DFT results

Within PBEsol, Bi2Cs3Li3 in R-3m is found to have an effective mass of electrons of 0.15 m_0.
Within LDA, Cl4Zr in I-42m (under an applied pressure of 4 GPa) is found to have a calculated smallest direct gap of 3.717 eV.
B2Ta in Pmmn was studied in r²SCAN, where its volume per atom equals 10.5 Å3/atom. In the lab, B2Ta (P6/mmm) shows a volume of 8.90 Å³/atom (diffraction).
Within PBEsol, AuCaZn3 in I4mm is found to have a ρλ figure of merit for c-axis transport of 12.50 10⁻¹⁶ Ω m².
lonsdaleite Ge (uniaxial [1-100] strain of +1%) was studied in r²SCAN, where its energy relative to the unstrained structure equals 0.981 meV per atom and its uniaxial tensile stress (negative in compression) equals 1.326 GPa.
Within HSE06, CsF6RbW in P3m1 is found to have a softest optical mode frequency at q = 0 (negative if unstable) of -281.2 cm⁻¹.
InPd5Sb in P4/mmm was studied in PBEsol, where its bulk modulus B equals 160 GPa.
TiGe2O6 in P-31m was studied in WC, where its heat of formation equals -2.12 eV per atom.